When carbon dioxide (space group Pna2_1, orthorhombic) is calculated with PBEsol, the G_VRH is 131.6 GPa, the Hill Young's modulus EH is 299.4 GPa, the ν (Hill average) is 0.138, the polycrystalline P-wave velocity is 9.878 km s⁻¹ and the polycrystalline transverse sound velocity is 6.404 km s⁻¹. In experiments on CO2 (Pa-3), the Poisson's ratio is 0.26 (80 K), the longitudinal speed of sound is 2.9 km/s (80 K, sound velocity measurement by Yamashita and Kato) and the transverse speed of sound is 1.65 km/s (80 K, sound velocity measurement by Yamashita and Kato). In experiments on CO2 (solid, Pa-3), the Young's modulus is 13.12 GPa (80 K).

When Sc3SeTe2 (space group Immm, orthorhombic) is calculated with MACE-MPA-0 (machine-learned potential), the G_VRH is 31.39 GPa, the Hill Young's modulus EH is 81.05 GPa, the ν (Hill average) is 0.291, the polycrystalline P-wave velocity is 4.420 km s⁻¹, the polycrystalline transverse sound velocity is 2.400 km s⁻¹ and the Debye temperature from elastic constants is 277.1 K.

We ran PBEsol on RbSbTe2 (space group R-3m, rhombohedral) and found that its G_VRH is 15.84 GPa, its Hill Young's modulus EH is 40.07 GPa, its elastic modulus C11 is 51.29 GPa, its elastic modulus C12 is 13.37 GPa and its elastic modulus C13 is 19.64 GPa.

We ran PBEsol on CaSnSSe (space group Pmm2) and found that its G_VRH is 28.19 GPa, its Hill Young's modulus EH is 71.19 GPa, its ν (Hill average) is 0.263, its polycrystalline P-wave velocity is 4.382 km s⁻¹, its polycrystalline transverse sound velocity is 2.486 km s⁻¹ and its Debye temperature from elastic constants is 283.1 K.

We ran SG4 on BaCaAs2 (space group P-6m2) and found that its G_VRH is 24.34 GPa, its Hill Young's modulus EH is 61.40 GPa, its elastic modulus C11 is 74.13 GPa, its elastic modulus C12 is 34.18 GPa, its elastic modulus C13 is 24.77 GPa and its elastic modulus C33 is 71.16 GPa.

We ran PBEsol on GaAlPN (space group P3m1, trigonal) and found that its G_VRH is 51.18 GPa, its Hill Young's modulus EH is 132.9 GPa, its elastic modulus C11 is 164.5 GPa, its elastic modulus C12 is 80.64 GPa, its elastic modulus C13 is 62.90 GPa and its elastic modulus C33 is 260.1 GPa.

We ran SevenNet-l3i5+D3(BJ) (machine-learned potential) on Te4SbAs3I4 (space group Cm, monoclinic) and found that its G_VRH is 8.81 GPa, its Hill Young's modulus EH is 22.98 GPa, its maximum phonon frequency at Γ (simulation cell) is 193.6 1/cm, its TeAsI–TeSbI mixing energy (P21/m endmembers as reference) is 5.906 meV/atom and its ν (Hill average) is 0.304.

We ran PBEsol on CuHg2AlTe4 (space group I-4, tetragonal) and found that its G_VRH is 18.89 GPa, its Hill Young's modulus EH is 50.20 GPa, its elastic modulus C11 is 64.63 GPa, its elastic modulus C12 is 41.21 GPa, its elastic modulus C13 is 41.25 GPa and its elastic modulus C33 is 63.51 GPa.

We ran PET-OMAD-S (machine-learned potential) on V2MoRu (space group Fm-3m, cubic) and found that its G_VRH is 111.0 GPa, its Hill Young's modulus EH is 288.3 GPa, its elastic modulus C11 is 431.6 GPa, its elastic modulus C12 is 143.3 GPa, its elastic modulus C44 is 93.04 GPa and its ν (Hill average) is 0.299.

We ran MACE-MPA-0 (machine-learned potential) on ScCu4ZnAl2 (space group P4/mmm, tetragonal) and found that its G_VRH is 42.17 GPa, its Hill Young's modulus EH is 111.5 GPa, its elastic modulus C11 is 192.2 GPa, its elastic modulus C12 is 41.78 GPa, its elastic modulus C13 is 93.99 GPa and its elastic modulus C33 is 110.3 GPa.

When magnesium molybdate (space group I4_1/a, tetragonal) is calculated with PBEsol, the G_VRH is 14.33 GPa, the Hill Young's modulus EH is 41.08 GPa, the elastic modulus C11 is 173.1 GPa, the elastic modulus C12 is 71.00 GPa and the elastic modulus C13 is 78.49 GPa.

When NiAl7 (space group C2/m) is calculated with PET-OMat-S (machine-learned potential), the G_VRH is 30.70 GPa, the Hill Young's modulus EH is 83.06 GPa, the ν (Hill average) is 0.353, the polycrystalline P-wave velocity is 6.326 km s⁻¹, the polycrystalline transverse sound velocity is 3.018 km s⁻¹ and the Debye temperature from elastic constants is 407.6 K.

When LaZnAs (space group P6_3/mmc, hexagonal) is calculated with PET-MAD-S 1.6 (machine-learned potential), the G_VRH is 25.46 GPa, the Hill Young's modulus EH is 67.96 GPa, the elastic modulus C11 is 104.2 GPa, the elastic modulus C12 is 71.82 GPa, the elastic modulus C13 is 46.90 GPa and the elastic modulus C33 is 87.64 GPa.

We ran MACE-MPA-0 (machine-learned potential) on Be5Cu (space group F-43m) and found that its G_VRH is 131.3 GPa, its Hill Young's modulus EH is 306.5 GPa, its elastic modulus C11 is 338.5 GPa, its elastic modulus C12 is 60.92 GPa, its elastic modulus C44 is 126.6 GPa and its ν (Hill average) is 0.167.

When KLiGeF6 (space group P312) is calculated with PET-MAD-S 1.6 (machine-learned potential), the G_VRH is 17.20 GPa, the Hill Young's modulus EH is 44.03 GPa, the elastic modulus C11 is 61.26 GPa, the elastic modulus C12 is 23.02 GPa, the elastic modulus C13 is 20.25 GPa and the elastic modulus C33 is 52.17 GPa.

When ordered CdS0.5Se0.25Te0.25 (space group I-42m, tetragonal) is calculated with MACE-MPA-0 (machine-learned potential), the G_VRH is 14.06 GPa, the Hill Young's modulus EH is 38.02 GPa, the elastic modulus C11 is 52.79 GPa, the elastic modulus C12 is 37.44 GPa, the elastic modulus C13 is 37.68 GPa and the elastic modulus C33 is 53.96 GPa.